DFT results

C15Bi2O15W3 [P-1], at p = 1 GPa by rVV10 (remark: doubtful: the cell isn't fully relaxed) → average volume per atom 16.0 Å^3/atom; vs experiment: C15Bi2O15W3 (P-1) at ambient pressure: volume 17.61 Å³/atom (diffraction)
VPtTe4 [P2/m] by SCAN → D(E) averaged from about 0.2 eV below to about 0.2 eV above EF 0.394 states/eV per atom, spin polarization near EF 12.52 %, largest local spin magnetic moment μ_spin 1.977 μB
LaMnNP [P4/nmm], magnetic ordering: ferromagnetic by rev-vdW-DF2+SOC → net magnetic moment μ 0.35 μB/atom
Hf2SnV2Se10 [P-3m1] by rVV10 → average volume per atom 24.3 Å^3/atom
bromoform (CHBr3) [P63], at p = 2 GPa by mBEEF (remark: doubtful) → hole effective mass (harmonic mean over directions) 1.285 m0
Ti2VPd12 [I4/m] by DFT-PBEsol → average volume per atom 14.5 Å^3/atom
FeCl2F6 [R-3], at p = 6 GPa by SCAN+rVV10 → net magnetic moment μ 0.22 μB/atom
Fe4PtPdNi2 [Cmmm] by DFT (LDA) → E_form -0.04 eV atom⁻¹
Fe3Co6Ni2Pd4 [P1] by DFT-HSE06 (remark: doubtful: the cells may be in different spin or electronic states, so their differences needn't come from the stated change) → D(E) averaged from about 0.4 eV below to about 0.4 eV above EF 0.297 states/eV per atom, spin polarization near EF -28.53 %
HgCu5 [P-62m] by r2SCAN+D4+SOC → E_form 0.08 eV atom⁻¹
iron monostannide [P6/mmm], at the lattice parameters of FeGe by TM → D(E) averaged from about 0.2 eV below to about 0.2 eV above EF 0.710 states/eV per atom, spin polarization near EF -57.69 %, largest local spin magnetic moment μ_spin 1.326 μB; vs experiment: unstrained FeSn (hexagonal, P6/mmm): ordered moment 1.5 μB (for Fe, neutron diffraction)
Ni9ZnSn2 [P4/mmm] by DFT-r2SCAN → net magnetic moment μ 0.18 μB/atom
C2H18CdN2O12S2 [P-1], at p = 1 GPa by HSE06+D3(BJ) → me* 0.81 m0
Ti5WCo4 [P4/mmm] by DFT-PBEsol → D(E) averaged from about 0.2 eV below to about 0.2 eV above EF 1.034 states/eV per atom, G_VRH 55.48 GPa, VRH-averaged elastic modulus E 152.0 GPa, elastic tensor component C11 253.0 GPa, elastic tensor component C12 199.7 GPa, elastic tensor component C13 135.2 GPa
Nb2BiS6 [C2/m], biaxially strained by -1% in the (001) plane by PET-MAD-S 1.6 (machine-learned potential) → average volume per atom 23.6 Å^3/atom
FePb [P6/mmm] by DFT-PBEsol → D(E) averaged from about 0.2 eV below to about 0.2 eV above EF 0.777 states/eV per atom, spin polarization near EF -26.20 %, largest local spin magnetic moment μ_spin 2.281 μB
CaEuFe4Si4 [Cmmm], biaxially strained by -1% in the (010) plane by DFT-r2SCAN (remark: doubtful: it relaxed to a cell whose proportions differ from the given one's by over 8%) → D(E) averaged from about 0.2 eV below to about 0.2 eV above EF 0.613 states/eV per atom, spin polarization near EF 57.91 %, largest local spin magnetic moment μ_spin 6.658 μB, total energy per atom referenced to zero strain 1.850 meV atom⁻¹, average in-plane stress (tensile positive) -2.021 GPa
Pd2AgSn [P4/mmm] by DFT-PBEsol → elastic tensor component C33 174.7 GPa, elastic tensor component C44 39.76 GPa, ν (Hill average) 0.392, aggregate compressional wave velocity VP 4.154 km/s, polycrystalline transverse sound velocity 1.754 km/s, Debye temperature (elastic) 232.3 K
NbVB6 [Cm] by SOGGA → D(E) averaged from about 0.2 eV below to about 0.2 eV above EF 0.142 states/eV per atom
PtCuAl2 [Cmme] by DFT-HSE06 (remark: without LO-TO splitting) → highest Γ-point phonon frequency 401 cm⁻¹
Ta16Cu2Au2AlGa3 [I422], at p = 4.5 GPa by PET-MAD-S 1.6 (machine-learned potential) → average volume per atom 16.5 Å^3/atom
fcc argon by HSE06+D3 → average volume per atom 42.6 Å^3/atom
BaSrPb2S4 [P2/m] by DFT-r2SCAN → bulk modulus B0 53 GPa
MgZn5S6 [C222], uniaxial strain ε = -3% along [001] by WC → me* 0.18 m0
RbSbTe2 [R3m] by DFT-PBEsol → Debye temperature (elastic) 168.4 K
Sc3RhPd2Ga3 [P-62m] by PET-OMAD-S (machine-learned potential) → E_form -0.90 eV atom⁻¹
Ru4ZnGa5 [P4/mmm] by DFT-r2SCAN → D(E) averaged from about 0.2 eV below to about 0.2 eV above EF 0.517 states/eV per atom, elastic tensor component C11 269.3 GPa, elastic tensor component C12 148.6 GPa, elastic tensor component C13 129.0 GPa, elastic tensor component C33 298.9 GPa
Pb3As2O8 [C2/m] by TM (remark: doubtful) → hole effective mass (harmonic mean over directions) 1.818 m0
RuVMo2N2 [Amm2] by DFT-HSE06 → E_form -0.20 eV atom⁻¹
TiCo4Ir3 [I4/mmm], at p = 9 GPa by GAM (remark: doubtful) → net magnetic moment μ 1.09 μB/atom
C8H4As2 [P21/c] by TASK (remark: doubtful) → me* 1.99 m0
NiCoAl4 [P3m1] by DFT (LDA) → spin polarization near EF -6.93 %, largest local spin magnetic moment μ_spin 0.573 μB